Simulation summary

cubic perovskite CsHgF3 (Pm-3m), -3.6% biaxial strain in the (111) plane | LDA | volume 18 Å³/atom; vs experimental value: unstrained CsHgF3 (Pm-3m): volume = 19.09 Å³/atom (diffraction)
Ga2BiSbS4 (P2) | LDA | volume 21 Å³/atom
BeO (F-43m), -3% biaxial strain in the (001) plane | PBEsol | volume 7 Å³/atom; vs experimental value: unstrained BeO (P63mc): volume = 6.90 Å³/atom (diffraction)
Pb2AlNbO6 (P4/mmm) | PBEsol | volume 12 Å³/atom
BaPdPt2O6 (Cmmm) | GAM | volume 14 Å³/atom
SbP5 (Cm) | r2SCAN+D3(BJ) | volume 21 Å³/atom
RbInO2 (R-3m) | r2SCAN | volume 16 Å³/atom
Hf3Zr3C (P1) | HSE06 | volume 21 Å³/atom